DFT results

- Os2BH in No. 194: a learned potential, on a structure that the potential relaxed and DFT didn't volume after relaxation with a machine-learning interatomic potential instead of DFT 9.19 A^3/atom, E_f (MLIP energy and geometry, not DFT-relaxed) 0.184 eV atom⁻¹, ML-potential decomposition energy (negative if stable, structure relaxed by the potential and not by DFT) 289 meV/atom
- Ge4Ir4Sb2S7 in No. 36: a learned potential, on a structure that the potential relaxed and DFT didn't volume after relaxation with a machine-learning interatomic potential instead of DFT 17.99 A^3/atom, E_f (MLIP energy and geometry, not DFT-relaxed) -0.553 eV atom⁻¹, ML-potential decomposition energy (negative if stable, structure relaxed by the potential and not by DFT) 16 meV/atom
- Cu2PdGe in Cmmm: a learned potential, on a structure that the potential relaxed and DFT didn't volume after relaxation with a machine-learning interatomic potential instead of DFT 13.93 A^3/atom, E_f (MLIP energy and geometry, not DFT-relaxed) -0.084 eV atom⁻¹, ML-potential decomposition energy (negative if stable, structure relaxed by the potential and not by DFT) 168 meV/atom
- Lu2Si2HI in No. 59: a learned potential, on a structure that the potential relaxed and DFT didn't volume after relaxation with a machine-learning interatomic potential instead of DFT 20.57 A^3/atom, E_f (MLIP energy and geometry, not DFT-relaxed) -0.790 eV atom⁻¹, ML-potential decomposition energy (negative if stable, structure relaxed by the potential and not by DFT) 81 meV/atom
- Zr3Ti2Si3B in No. 193: a learned potential, on a structure that the potential relaxed and DFT didn't volume after relaxation with a machine-learning interatomic potential instead of DFT 15.87 A^3/atom, E_f (MLIP energy and geometry, not DFT-relaxed) -0.851 eV atom⁻¹, ML-potential decomposition energy (negative if stable, structure relaxed by the potential and not by DFT) 62 meV/atom
- Y4AsS4 in No. 87: a learned potential, on a structure that the potential relaxed and DFT didn't volume after relaxation with a machine-learning interatomic potential instead of DFT 23.76 A^3/atom, E_f (MLIP energy and geometry, not DFT-relaxed) -2.182 eV atom⁻¹, ML-potential decomposition energy (negative if stable, structure relaxed by the potential and not by DFT) 101 meV/atom
- Li2Pt2CuZn intermetallic in No. 187: a learned potential, on a structure that the potential relaxed and DFT didn't volume after relaxation with a machine-learning interatomic potential instead of DFT 12.83 A^3/atom, E_f (MLIP energy and geometry, not DFT-relaxed) -0.410 eV atom⁻¹, ML-potential decomposition energy (negative if stable, structure relaxed by the potential and not by DFT) 48 meV/atom
- yttrium palladium telluride Y2PdTe2 in No. 164: a learned potential, on a structure that the potential relaxed and DFT didn't volume after relaxation with a machine-learning interatomic potential instead of DFT 31.17 A^3/atom, E_f (MLIP energy and geometry, not DFT-relaxed) -1.034 eV atom⁻¹, ML-potential decomposition energy (negative if stable, structure relaxed by the potential and not by DFT) 419 meV/atom
- yttrium iridium hydride Y2IrH2 in No. 139: a learned potential, on a structure that the potential relaxed and DFT didn't volume after relaxation with a machine-learning interatomic potential instead of DFT 14.65 A^3/atom, E_f (MLIP energy and geometry, not DFT-relaxed) -0.778 eV atom⁻¹, ML-potential decomposition energy (negative if stable, structure relaxed by the potential and not by DFT) 20 meV/atom
- TiGe2F8 in No. 5: a learned potential, on a structure that the potential relaxed and DFT didn't volume after relaxation with a machine-learning interatomic potential instead of DFT 14.45 A^3/atom, E_f (MLIP energy and geometry, not DFT-relaxed) -2.755 eV atom⁻¹, ML-potential decomposition energy (negative if stable, structure relaxed by the potential and not by DFT) 38 meV/atom
- Y3Ni4Sn13 intermetallic in No. 223: a learned potential, on a structure that the potential relaxed and DFT didn't volume after relaxation with a machine-learning interatomic potential instead of DFT 21.39 A^3/atom, E_f (MLIP energy and geometry, not DFT-relaxed) -0.396 eV atom⁻¹, ML-potential decomposition energy (negative if stable, structure relaxed by the potential and not by DFT) 63 meV/atom
- scandium tungsten carbide ScWC2 in No. 166: a learned potential, on a structure that the potential relaxed and DFT didn't volume after relaxation with a machine-learning interatomic potential instead of DFT 10.94 A^3/atom, E_f (MLIP energy and geometry, not DFT-relaxed) -0.479 eV atom⁻¹, ML-potential decomposition energy (negative if stable, structure relaxed by the potential and not by DFT) 13 meV/atom
- sodium palladium hydride NaPd2H2 in No. 139: a learned potential, on a structure that the potential relaxed and DFT didn't volume after relaxation with a machine-learning interatomic potential instead of DFT 13.56 A^3/atom, E_f (MLIP energy and geometry, not DFT-relaxed) -0.135 eV atom⁻¹, ML-potential decomposition energy (negative if stable, structure relaxed by the potential and not by DFT) 58 meV/atom
- LaNbOS2 in Pnma: a learned potential, on a structure that the potential relaxed and DFT didn't volume after relaxation with a machine-learning interatomic potential instead of DFT 17.77 A^3/atom, E_f (MLIP energy and geometry, not DFT-relaxed) -2.343 eV atom⁻¹, ML-potential decomposition energy (negative if stable, structure relaxed by the potential and not by DFT) 79 meV/atom
- W3Os3ZnSb2 in Imm2: a learned potential, on a structure that the potential relaxed and DFT didn't volume after relaxation with a machine-learning interatomic potential instead of DFT 18.31 A^3/atom, E_f (MLIP energy and geometry, not DFT-relaxed) 0.303 eV atom⁻¹, ML-potential decomposition energy (negative if stable, structure relaxed by the potential and not by DFT) 362 meV/atom
- ScCuSiP in No. 129: a learned potential, on a structure that the potential relaxed and DFT didn't volume after relaxation with a machine-learning interatomic potential instead of DFT 15.14 A^3/atom, E_f (MLIP energy and geometry, not DFT-relaxed) -0.663 eV atom⁻¹, ML-potential decomposition energy (negative if stable, structure relaxed by the potential and not by DFT) 176 meV/atom
- sodium calcium niobium nitride NaCa3NbN4 in No. 2: a learned potential, on a structure that the potential relaxed and DFT didn't volume after relaxation with a machine-learning interatomic potential instead of DFT 15.95 A^3/atom, E_f (MLIP energy and geometry, not DFT-relaxed) -1.019 eV atom⁻¹, ML-potential decomposition energy (negative if stable, structure relaxed by the potential and not by DFT) 9 meV/atom
- Cs3Pt2Ge2F in No. 63: a learned potential, on a structure that the potential relaxed and DFT didn't volume after relaxation with a machine-learning interatomic potential instead of DFT 32.91 A^3/atom, E_f (MLIP energy and geometry, not DFT-relaxed) -0.905 eV atom⁻¹, ML-potential decomposition energy (negative if stable, structure relaxed by the potential and not by DFT) 61 meV/atom
- cesium nickel ruthenium arsenide CsNi2Ru2As3 in No. 99: a learned potential, on a structure that the potential relaxed and DFT didn't volume after relaxation with a machine-learning interatomic potential instead of DFT 19.59 A^3/atom, E_f (MLIP energy and geometry, not DFT-relaxed) -0.264 eV atom⁻¹, ML-potential decomposition energy (negative if stable, structure relaxed by the potential and not by DFT) 123 meV/atom
- magnesium niobium oxide MgNb2O6 in No. 146: a learned potential, on a structure that the potential relaxed and DFT didn't volume after relaxation with a machine-learning interatomic potential instead of DFT 12.50 A^3/atom, E_f (MLIP energy and geometry, not DFT-relaxed) -2.898 eV atom⁻¹, ML-potential decomposition energy (negative if stable, structure relaxed by the potential and not by DFT) 97 meV/atom; vs measured: MgNb2O6 (Pbcn): volume = 11.31 Å³/atom (diffraction), formation enthalpy = -2576 kJ/mol (powder, DSC heat of reaction of MgO with Nb2O5)
- LiNb2N3 in Immm: a learned potential, on a structure that the potential relaxed and DFT didn't volume after relaxation with a machine-learning interatomic potential instead of DFT 9.87 A^3/atom, E_f (MLIP energy and geometry, not DFT-relaxed) -1.145 eV atom⁻¹, ML-potential decomposition energy (negative if stable, structure relaxed by the potential and not by DFT) 12 meV/atom
- yttrium niobium oxide YNbO4 in No. 4: a learned potential, on a structure that the potential relaxed and DFT didn't volume after relaxation with a machine-learning interatomic potential instead of DFT 12.36 A^3/atom, E_f (MLIP energy and geometry, not DFT-relaxed) -3.427 eV atom⁻¹, ML-potential decomposition energy (negative if stable, structure relaxed by the potential and not by DFT) 68 meV/atom; vs measured: YNbO4 (C2/c): volume = 12.22 Å³/atom (diffraction)
- SnF2 in Cmc21: a learned potential, on a structure that the potential relaxed and DFT didn't volume after relaxation with a machine-learning interatomic potential instead of DFT 18.50 A^3/atom, E_f (MLIP energy and geometry, not DFT-relaxed) -2.299 eV atom⁻¹, ML-potential decomposition energy (negative if stable, structure relaxed by the potential and not by DFT) 68 meV/atom; vs measured: SnF2 (C2/c): formation enthalpy = -648.5 kJ/mol (298.15 K); SnF2 (P212121): volume = 18.11 Å³/atom (diffraction)
- barium magnesium phosphide Ba3Mg26P6 in No. 123: a learned potential, on a structure that the potential relaxed and DFT didn't volume after relaxation with a machine-learning interatomic potential instead of DFT 23.00 A^3/atom, E_f (MLIP energy and geometry, not DFT-relaxed) -0.417 eV atom⁻¹, ML-potential decomposition energy (negative if stable, structure relaxed by the potential and not by DFT) 64 meV/atom
- lithium nickel zinc silicide Li6NiZn2Si3 in No. 193: a learned potential, on a structure that the potential relaxed and DFT didn't volume after relaxation with a machine-learning interatomic potential instead of DFT 15.15 A^3/atom, E_f (MLIP energy and geometry, not DFT-relaxed) -0.253 eV atom⁻¹, ML-potential decomposition energy (negative if stable, structure relaxed by the potential and not by DFT) 66 meV/atom
- Re2Pt intermetallic in No. 63: a learned potential, on a structure that the potential relaxed and DFT didn't volume after relaxation with a machine-learning interatomic potential instead of DFT 14.54 A^3/atom, E_f (MLIP energy and geometry, not DFT-relaxed) -0.167 eV atom⁻¹, ML-potential decomposition energy (negative if stable, structure relaxed by the potential and not by DFT) 44 meV/atom
- molybdenum beryllium germanide MoBeGe in No. 194: a learned potential, on a structure that the potential relaxed and DFT didn't volume after relaxation with a machine-learning interatomic potential instead of DFT 12.73 A^3/atom, E_f (MLIP energy and geometry, not DFT-relaxed) 0.046 eV atom⁻¹, ML-potential decomposition energy (negative if stable, structure relaxed by the potential and not by DFT) 287 meV/atom
- cesium ruthenium palladium arsenide CsRu2Pd2As3 in No. 99: a learned potential, on a structure that the potential relaxed and DFT didn't volume after relaxation with a machine-learning interatomic potential instead of DFT 20.76 A^3/atom, E_f (MLIP energy and geometry, not DFT-relaxed) -0.324 eV atom⁻¹, ML-potential decomposition energy (negative if stable, structure relaxed by the potential and not by DFT) 107 meV/atom
- Os2Pt intermetallic in No. 166: a learned potential, on a structure that the potential relaxed and DFT didn't volume after relaxation with a machine-learning interatomic potential instead of DFT 14.25 A^3/atom, E_f (MLIP energy and geometry, not DFT-relaxed) 0.032 eV atom⁻¹, ML-potential decomposition energy (negative if stable, structure relaxed by the potential and not by DFT) 32 meV/atom
- ReCu3Al4 in Im-3m: a learned potential, on a structure that the potential relaxed and DFT didn't volume after relaxation with a machine-learning interatomic potential instead of DFT 13.26 A^3/atom, E_f (MLIP energy and geometry, not DFT-relaxed) -0.200 eV atom⁻¹, ML-potential decomposition energy (negative if stable, structure relaxed by the potential and not by DFT) 70 meV/atom
- scandium technetium carbide ScTcC2 in No. 166: a learned potential, on a structure that the potential relaxed and DFT didn't volume after relaxation with a machine-learning interatomic potential instead of DFT 10.65 A^3/atom, E_f (MLIP energy and geometry, not DFT-relaxed) -0.238 eV atom⁻¹, ML-potential decomposition energy (negative if stable, structure relaxed by the potential and not by DFT) 184 meV/atom
- barium thallium antimonide BaTl3Sb4 in No. 229: a learned potential, on a structure that the potential relaxed and DFT didn't volume after relaxation with a machine-learning interatomic potential instead of DFT 29.28 A^3/atom, E_f (MLIP energy and geometry, not DFT-relaxed) -0.112 eV atom⁻¹, ML-potential decomposition energy (negative if stable, structure relaxed by the potential and not by DFT) 224 meV/atom